Calculated properties

[DFT-PBE] TiFeCoSi (F-43m): total magnetic moment per atom = 0.25 μB per atom [experimental value: saturation moment per atom 0.3108 μB (magnetometry)]
[DFT (r2SCAN)] GdFeC₂ (Amm2): bulk modulus B = 150 GPa
[DFT (r2SCAN)] LiLuS2 (R-3m): mass density = 5.26 g/cm3, energy above the convex hull of competing phases = -73 meV atom⁻¹, cohesive energy = 5.05 eV/atom
[hybrid DFT (HSE06)] Lu₂AgNbO₆ (R3): theoretical direct band gap = 4.54 eV, mass density = 8.12 g/cm3
[DFT (r2SCAN)] K2MnVO4 (I-4): cell volume per atom = 15.7 Å^3/atom
[DFT (r2SCAN)] Mg₂Ni₄In₃ (R-3m): mass density = 7.32 g/cm3, energy above the convex hull of competing phases = 12 meV atom⁻¹, cohesive energy = 3.45 eV/atom, total DOS at the Fermi energy = 0.46 per eV per atom
[r2SCAN+U] Li₅Ni₈Al₅O₁₈ (Pm): total magnetic moment per atom = 0.00 μB per atom
[DFT (r2SCAN)] NaEuPO₄ (P1): cell volume per atom = 12.8 Å^3/atom
[DFT-PBE] NaF₂ (I4/mmm): cell volume per atom = 13.0 Å^3/atom
[hybrid DFT (HSE06)] BaCu₂Te₂ (Pnma): theoretical band-gap energy = 1.28 eV
[hybrid DFT (HSE06)] BiCl₃ (P2₁/m): theoretical direct band gap = 4.14 eV
[DFT (r2SCAN)] Sr₂SiSe₄ (P2₁/m): cell volume per atom = 28.1 Å^3/atom
[DFT (r2SCAN)] RbEuP₂O₇ (R3m): cell volume per atom = 17.3 Å^3/atom
[r2SCAN+U] Rb₂CuTi₂F₁₂ (P2₁): mass density = 3.69 g/cm3, energy above the convex hull of competing phases = 29 meV atom⁻¹
[r2SCAN+rVV10] CaTiN₂ (Pmmn): heat of formation = -1.70 eV/atom
[G0W0@r2SCAN, before the exciton] Li₃PS₄ (Pmn2₁): theoretical G₀W₀ quasiparticle gap (excitonic effects neglected) = 4.96 eV